Calculated properties

Within GW (G0W0 from PBEsol), 2H delafossite CuAlO2 is found to have a computed band gap of 3.17 eV.
Within PET-OMat-S (machine-learned potential), tetragonal SiS2 (space group #122) (+0.75% biaxial strain in the (001) plane) is found to have an average volume per atom of 23.4 Å^3/atom. Experiment gives unstrained SiS2 (I-42d) a volume of 21.34 Å³/atom (diffraction).
Al3SbAs2O12 (space group #5) was studied in SevenNet-l3i5 (machine-learned potential) (remark: without LO-TO splitting), where its top zone-centre optical mode equals 952 cm^-1.
Within PBE, Li2NiZrS4 (space group #10) (remark: doubtful: it includes the strain energy of another functional's geometry) is found to have a formation enthalpy of -1.11 eV atom⁻¹.
Within PBE+U+D3(BJ), Cu2InGaO4 (space group #164) is found to have a computed smallest direct gap of 1.587 eV.
Within GLLB-SC, WMoSe4 (space group #187) (+1% biaxial strain in the (0001) plane) is found to have a hole effective mass (harmonic mean over directions) of 0.851 m0.
Within PBEsol, monoclinic HfO2 (space group P21/c) is found to have a computed band gap of 3.89 eV. As measured, it has a band gap of 5.7 eV (monoclinic).
Within revPBE, BaCaCd4Sb4 (space group #10) (+4.5% uniaxial strain along [010]) (remark: doubtful) is found to have a mean density of states in a window of roughly ±0.2 eV centred on EF of 0.036 states/eV per atom.
NbTi5C2N2 (space group #5) (-2% biaxial strain in the (001) plane) was studied in r2SCAN, where its first-shell N bond distance (max.) equals 2.124 Å and its strain perpendicular to the (001) plane equals 1.338 %.
Within rev-vdW-DF2, W2MoHfSi5 (space group Cm) is found to have a mean density of states in a window of roughly ±0.2 eV centred on EF of 0.066 states/eV per atom.
Within PBE, Mo4Cr4CN7 (space group #156) (remark: doubtful) is found to have a mean density of states in a window of roughly ±0.4 eV centred on EF of 0.579 states/eV per atom.
CoNi3Si8 (space group C2/m) (+2% uniaxial strain along [010]) was studied in PW91, where its mean density of states in a window of roughly ±0.4 eV centred on EF equals 0.192 states/eV per atom.
Within LDA, Cd2Zn3Se5 (space group #160) is found to have a formation enthalpy of -0.60 eV atom⁻¹.
ScAlN2 (space group #166) was studied in vdW-DF-cx, where its average volume per atom equals 9.9 Å^3/atom.
GaAlAsSb (space group #160) was studied in PBE, where its average volume per atom equals 27.0 Å^3/atom.
Within PBEsol, Ni4GeSi3 (space group #6) (-2% biaxial strain in the (001) plane) is found to have a mean density of states in a window of roughly ±0.2 eV centred on EF of 0.299 states/eV per atom, a strain energy of 8.896 meV per atom and an average in-plane stress (tensile positive) of -5.896 GPa.
Within PET-MAD-S 1.6 (machine-learned potential), Ga3AlP2Sb2 (space group #38) is found to have a wavenumber of the lowest-lying optical phonon at the Brillouin zone centre (negative if imaginary) of 52.72 cm^-1.
Within HSE03, cubic ZrO2 (space group #225) is found to have a computed smallest direct gap of 5.202 eV. When ZrO2 (monoclinic, P21/c) is measured, the smallest direct gap is 5.3 eV (electron energy loss spectroscopy).
VB2 (space group #191) (on the lattice of TiB2) was studied in SCAN, where its mean density of states in a window of roughly ±0.2 eV centred on EF equals 0.503 states/eV per atom and its avg. Fermi velocity vF equals 4.273 10⁵ m/s.
Within PBE, Al4Se3Te3 (space group #10) is found to have a computed band gap of 0.00 eV.
CuAl (space group Pm-3m) was studied in RPBE, where its mean density of states in a window of roughly ±0.2 eV centred on EF equals 0.357 states/eV per atom and its avg. Fermi velocity vF equals 9.183 10⁵ m/s.
A two-dimensional structure of MoSeTe was studied in AM05, where its wavenumber of the lowest-lying optical phonon at the Brillouin zone centre (negative if imaginary) equals 133.7 cm^-1.
Within PBE, InGaAlN3 (space group #156) is found to have an average volume per atom of 12.9 Å^3/atom.
Li2BrCl (space group #123) was studied in r2SCAN, where its average volume per atom equals 18.4 Å^3/atom.
Within PBE, Ga5AlN6 (space group #156) (-2.4% biaxial strain in the (10-10) plane) is found to have a wavenumber of the lowest-lying optical phonon at the Brillouin zone centre (negative if imaginary) of 76.25 cm^-1, a ⟨ε∞⟩ of 5.572 and a long-wavelength index of refraction (isotropic average) of 2.360.
HgSnGeO (space group #160) was studied in PBE, where its formation enthalpy equals -0.19 eV atom⁻¹.
Within PBEsol, forsterite (Mg2SiO4) (space group Pnma) (-0.8% uniaxial strain along [100]) is found to have an average volume per atom of 10.3 Å^3/atom. Experimentally, unstrained Mg2SiO4 (Pnma) has a volume of 10.31 Å³/atom (77 K, diffraction).
Within PBEsol, YAu3 (space group Pm-3m) is found to have a D_calc of 14.45 g/cm³, an average nearest-neighbor distance of 3.023 Å, a lattice parameter along the a axis of 4.275 Å and an average of the 12 shortest interatomic distances from the Au site of 3.023 Å.
A sheet of MgP2SnS6 (-1.6% biaxial strain in its plane) was studied in HSE06@PBE, where its computed band gap equals 2.55 eV.
C11b NbSi2 was studied in PBEsol, where its mean density of states in a window of roughly ±0.2 eV centred on EF equals 0.313 states/eV per atom, its avg. Fermi velocity vF equals 6.682 10⁵ m/s, its shear modulus (VRH average) equals 141.1 GPa, its E_VRH equals 336.9 GPa, its single-crystal elastic constant C11 equals 271.3 GPa and its single-crystal elastic constant C12 equals 148.8 GPa. Experimentally, NbSi2 (P6222) has a shear modulus of 153.2 GPa (single crystal, resonant ultrasound spectroscopy) and a Young's modulus of 362 GPa.
Within LDA, WAs2O7 (space group #14) (+1.6% biaxial strain in the (010) plane) is found to have a first-shell As bond distance (max.) of 2.351 Å and a strain perpendicular to the (010) plane of -1.684 %.
BiSbTe3 (space group #8) was studied in PET-MAD-S 1.6 (machine-learned potential) (remark: doubtful: it includes the strain energy of another functional's geometry), where its formation enthalpy equals -0.13 eV atom⁻¹.